Compound & Symmetry & Case & Method & Remark & Result & lab value \\
\hline
AgGaS2 & Pmn21 & (010) surface, 15.8 Å film & r²SCAN+D3(BJ) & - & electron affinity 4.89 eV & - \\
tetragonal Y$_2$HfN$_3$ & I4/mmm, tetragonal & La substitutional on Y, substitution level 1/10 & PET-OMat-S (machine-learned potential) & - & substitution energy 1.53 eV & - \\
orthorhombic TiWB$_2$(010) surface & Pmc2$_1$, orthorhombic & 4.5 Å thick & HSE & - & density of states within about 0.2 eV of the Fermi level 0.290 states/eV per atom & - \\
cubic WGa$_4$ & Im$\bar{3}$m, cubic & - & HSE & - & calculated gap between filled and empty levels 0.079 eV & - \\
orthorhombic SrCa$_3$Ge$_2$O$_8$ & Amm2, orthorhombic & - & GGA-PBEsol & doubtful: it relaxed to a cell whose proportions differ from the given one's by over 8% & energy of formation -2.58 eV per atom & - \\
BaAgAsTe3 & P21/m, no. 11 & - & GGA-PBEsol & - & lowest optical phonon at the zone centre (negative if imaginary) 28.75 cm⁻¹ & - \\
cubic K$_2$LiRhH$_6$ & Fm$\bar{3}$m, cubic & - & HSE & - & energy of formation -0.41 eV per atom & - \\
orthorhombic CaCoGa$_4$ & Cmcm, orthorhombic & Ge substitutional on Ga (4-fold site), doped with 3.12% germanium & HSE12s & - & density of states within about 0.4 eV of the Fermi level 0.371 states/eV per atom & - \\
tetragonal Ir$_5$Rh$_4$(001) surface & I4/mmm, tetragonal & 5.7 Å thick & r²SCAN & doubtful & density of states within about 0.2 eV of the Fermi level 1.382 states/eV per atom & - \\
Ca3NiAl3Si2 & P-62m & - & PBEsol+DMFT & - & calculated band gap 0.00 eV & - \\
LaCo2P2 & P4/nmm & - & HSE & - & net moment 0.23 μB per atom & LaCo2P2 (I4/mmm): net moment 0.184 μB/atom (at 2 K, from Arrott plots of the magnetisation, on a single crystal) \\
cubic Fr$_3$Bi(110) surface & Fm$\bar{3}$m, cubic & 6.6 Å thick & GGA-PBEsol & - & work function 2.05 eV & - \\
A15 V$_3$Au & Pm$\bar{3}$n, cubic & Fe substitutional on Au, substitution level 1/8 & r²SCAN & - & density of states within about 0.4 eV of the Fermi level 1.260 states/eV per atom & - \\
corundum-type Mg$_4$Ta$_2$O$_9$ & - & - & HSE & - & lattice constant a 5.153 Å; lattice constant c 14.03 Å; density 6.208 g/cm³; mean distance to the nearest neighbour 1.964 Å; mean distance from Ta to its 6 nearest neighbours 2.005 Å & a = 5.165, c = 14.046 Å (diffraction) \\
Sr$_2$AsI & - & slab cut parallel to the (11$\bar{2}$0) plane, film thickness ~9 Å, plane indexed on the ordered lattice, P replacing the outermost As atoms & rev-vdW-DF2 & - & ionization potential 3.58 eV & - \\
monoclinic KRhSeS & C2/m, monoclinic & - & PET-OMat-S (machine-learned potential) & - & volume 22.1 Å³ per atom & - \\
TaWAu & P4/nmm & (100) surface, 8.2 Å film & HSE & - & density of states within about 0.2 eV of the Fermi level 0.508 states/eV per atom & - \\
tetragonal MgSnP & P4/nmm, tetragonal & - & GGA-PBEsol & - & density of states within about 0.2 eV of the Fermi level 0.244 states/eV per atom; shear modulus (Hill average) 18.02 GPa; Young's modulus (Hill average) 47.05 GPa; elastic constant C11 58.87 GPa; elastic constant C12 39.78 GPa; elastic constant C13 23.67 GPa & - \\
TaMoReSe6 & Cm & - & BEEF-vdW & - & mean electron mass 1.12 electron masses & - \\
triclinic Co$_8$Al$_3$Si$_5$ & P1, triclinic & - & PET-OMat-S (machine-learned potential) & - & shear modulus (Hill average) 107.3 GPa; Young's modulus (Hill average) 271.7 GPa; highest zone-centre vibration of the computed cell 431.5 cm⁻¹; energy of mixing from CoSi and CoAl in the P213 structure -44.85 meV/atom; Poisson's ratio (Hill average) 0.266; longitudinal speed of sound in a polycrystal 7.260 km/s & - \\
CdZn2STe2 & P3m1 & (11-20) surface, 8.5 Å film & SevenNet-0 (machine-learned potential) & - & surface energy 0.22 J/m² & - \\
tetragonal ZrWCoSi$_2$(100) surface & I$\bar{4}$m2, tetragonal & 5.6 Å thick & BEEF-vdW & - & density of states within about 0.2 eV of the Fermi level 0.793 states/eV per atom; spin polarisation near the Fermi level -0.11 %; largest spin moment on one atom 0.361 μB & - \\
tetragonal In$_2$Ga$_3$As$_4$Sb(100) surface & I$\bar{4}$m2, tetragonal & 4.2 Å thick & PET-MAD-S 1.6+D3(BJ) (machine-learned potential) & - & surface energy 0.59 J/m² & - \\
monoclinic CaAu$_6$Zn$_6$ & C2/m, monoclinic & Ga substitutional on Zn (site 2 of 2), substitution level 1/12 & r²SCAN & - & lattice constant a 10.41 Å; lattice constant b 9.319 Å; lattice constant c 5.208 Å; mean distance from the doped site to its 10 nearest neighbours 2.707 Å; change in volume per atom 0.484 % & - \\